Computed values

[GGA-PBEsol] orthorhombic ThPd (Pnma, No. 62), +1% biaxial strain parallel to (001): average DOS within approximately ±0.2 eV of the Fermi level = 0.856 states/eV per atom, strain energy per atom = 1.132 meV atom⁻¹, mean in-plane stress σ∥ (positive = tensile) = 0.792 GPa
[DFT-LDA] B2 CoGa: average DOS within approximately ±0.2 eV of the Fermi level = 0.604 states/eV per atom, average band velocity magnitude at EF = 2.813 10⁵ m/s
[GGA-PBEsol] monoclinic ordered Ta0.5Nb0.5N (C2/m, No. 12), 3 GPa: average DOS within approximately ±0.2 eV of the Fermi level = 0.322 states/eV per atom
[GGA-PBEsol] tetragonal YNi2Si2 (I4/mmm, No. 139), 8 GPa: average DOS within approximately ±0.2 eV of the Fermi level = 0.590 states/eV per atom
[GGA-PBEsol] hexagonal Ag2In (P6_3/mmc, No. 194): average DOS within approximately ±0.2 eV of the Fermi level = 0.225 states/eV per atom
[rSCAN] orthorhombic Ga2B2N3Sb (Pmm2, No. 25): average DOS within approximately ±0.2 eV of the Fermi level = 0.117 states/eV per atom
[GGA-PBEsol] Mo2Ag2Cu (I4mm): average DOS within approximately ±0.2 eV of the Fermi level = 0.726 states/eV per atom
[GGA-PBEsol] hexagonal molybdenum mononitride (P6_3/mmc, No. 194), strained +4.5% in shear between [11-20] and [1-100]: average DOS within approximately ±0.2 eV of the Fermi level = 0.387 states/eV per atom, strain energy per atom = 13.55 meV atom⁻¹, tangential stress = 9.481 GPa
[optB86b-vdW] orthorhombic CeNi4Sn (Cmmm, No. 65) (remark: doubtful): average DOS within approximately ±0.2 eV of the Fermi level = 1.472 states/eV per atom
[GGA-PBEsol] tetragonal WGeSi (I4mm, No. 107): average DOS within approximately ±0.2 eV of the Fermi level = 0.160 states/eV per atom, average band velocity magnitude at EF = 4.934 10⁵ m/s, Voigt–Reuss–Hill shear modulus = 167.3 GPa, E_Hill = 396.8 GPa, C11 = 385.1 GPa, C12 = 134.4 GPa
[GGA-PBEsol] rhombohedral silver bismuthate (R-3, No. 148): average DOS within approximately ±0.2 eV of the Fermi level = 0.796 states/eV per atom
[LDA+U] Pb2TiVO6 (P4/mmm): average DOS within approximately ±0.2 eV of the Fermi level = 0.246 states/eV per atom, spin polarisation in the vicinity of the Fermi level = 100 %, max. atomic spin moment ms = 1.111 Bohr magnetons
[GGA-PBE] monoclinic ordered PdSi0.25Ge0.75 (Pm, No. 6): average DOS within approximately ±0.2 eV of the Fermi level = 0.246 states/eV per atom
[RPBE] NiTi (P21/m): average DOS within approximately ±0.2 eV of the Fermi level = 0.795 states/eV per atom, average band velocity magnitude at EF = 1.891 10⁵ m/s
[rev-vdW-DF2] rock salt titanium nitride (Fm-3m, No. 225), strained +4.5% in shear between [001] and [110]: average DOS within approximately ±0.2 eV of the Fermi level = 0.419 states/eV per atom, average band velocity magnitude at EF = 7.011 10⁵ m/s, strain energy per atom = 9.952 meV atom⁻¹, tangential stress = 7.498 GPa
[DFT-LDA] orthorhombic Ti2Nb2CN3 (Pmmm, No. 47), +1% biaxial strain parallel to (100) (remark: doubtful: the k-mesh, or the interpolation on it, may be too coarse): average DOS within approximately ±0.2 eV of the Fermi level = 0.400 states/eV per atom
[LDA (VWN)] orthorhombic WMoSiN (Pmm2, No. 25): average DOS within approximately ±0.2 eV of the Fermi level = 0.424 states/eV per atom, average band velocity magnitude at EF = 3.676 10⁵ m/s
[GGA-PBE] tetragonal PdNiGe (P4/nmm, No. 129), +3% biaxial strain parallel to (001): average DOS within approximately ±0.2 eV of the Fermi level = 0.204 states/eV per atom, strain energy per atom = 16.80 meV atom⁻¹, mean in-plane stress σ∥ (positive = tensile) = 6.104 GPa
[GGA-PBEsol] tetragonal LaVO2S (P4/mmm, No. 123), 4 GPa: average DOS within approximately ±0.2 eV of the Fermi level = 0.594 states/eV per atom, spin polarisation in the vicinity of the Fermi level = 15.92 %
[GGA-PBE] orthorhombic In2Al2NSb3 (Pmm2, No. 25): average DOS within approximately ±0.2 eV of the Fermi level = 0.215 states/eV per atom
[GGA-PBEsol] tetragonal SrCa6Cd (P4/mmm, No. 123) (remark: doubtful: the k-mesh, or the interpolation on it, may be too coarse): average DOS within approximately ±0.2 eV of the Fermi level = 0.997 states/eV per atom
[PBE+D3] CaCdPb (P-62m), +2% uniaxial strain along [1-100]: average DOS within approximately ±0.2 eV of the Fermi level = 0.222 states/eV per atom, strain energy per atom = 1.366 meV atom⁻¹, uniaxial stress (tension positive) = 0.871 GPa
[GGA-PBE] orthorhombic Ni3Au2Cd3 (Pmmm, No. 47), +0.8% biaxial strain parallel to (001) (remark: doubtful): average DOS within approximately ±0.2 eV of the Fermi level = 0.417 states/eV per atom
[GGA-PBEsol] orthorhombic Ca2AgIn (Amm2, No. 38): average DOS within approximately ±0.2 eV of the Fermi level = 0.797 states/eV per atom, average band velocity magnitude at EF = 3.899 10⁵ m/s
[rSCAN] hexagonal BaAlSn (P-6m2, No. 187), lattice fixed to that of BaAlGe: average DOS within approximately ±0.2 eV of the Fermi level = 0.435 states/eV per atom, average band velocity magnitude at EF = 5.350 10⁵ m/s
[GGA-PBEsol] monoclinic ordered Au2PbP1.5Sb0.5 (Cm, No. 8), uniaxially strained by +1% along [100]: average DOS within approximately ±0.2 eV of the Fermi level = 0.346 states/eV per atom, strain energy per atom = 0.810 meV atom⁻¹, uniaxial stress (tension positive) = 1.214 GPa
[BLYP] awaruite (Ni3Fe): average DOS within approximately ±0.2 eV of the Fermi level = 0.809 states/eV per atom, average band velocity magnitude at EF = 2.982 10⁵ m/s, spin polarisation in the vicinity of the Fermi level = -62.61 %, max. atomic spin moment ms = 2.843 Bohr magnetons; vs experiment: ordered moment = 2.99 μB (Cu3Au type, for Fe, ordered state)
[GGA-PBE] orthorhombic ordered Hf0.5Zr0.5NbSi2 (Pmmm, No. 47): average DOS within approximately ±0.2 eV of the Fermi level = 0.495 states/eV per atom
[PW91] hexagonal Mn6PtAl2 (P-62m, No. 189), 15 GPa (remark: doubtful): average DOS within approximately ±0.2 eV of the Fermi level = 1.088 states/eV per atom
[GGA-PBE] fcc cobalt, uniaxially strained by +1% along [111]: average DOS within approximately ±0.2 eV of the Fermi level = 1.178 states/eV per atom, average band velocity magnitude at EF = 3.720 10⁵ m/s, spin polarisation in the vicinity of the Fermi level = -73.88 %, max. atomic spin moment ms = 1.741 Bohr magnetons, strain energy per atom = 1.266 meV atom⁻¹, uniaxial stress (tension positive) = 3.613 GPa; vs experiment: Co (cubic close-packed (fcc), nanocrystalline, Fm-3m): ordered moment = 1.8 μB (film, 21.6 nm, for Co, 300 K, SQUID magnetometry)
[GGA-PBE] MnP-type palladium monosilicide (Pnma, No. 62), -0.75% biaxial strain parallel to (001): average DOS within approximately ±0.2 eV of the Fermi level = 0.288 states/eV per atom, strain energy per atom = 1.076 meV atom⁻¹, mean in-plane stress σ∥ (positive = tensile) = -1.525 GPa
[r2SCAN+rVV10] orthorhombic Al2B2N3As (Pmm2, No. 25): average DOS within approximately ±0.2 eV of the Fermi level = 0.127 states/eV per atom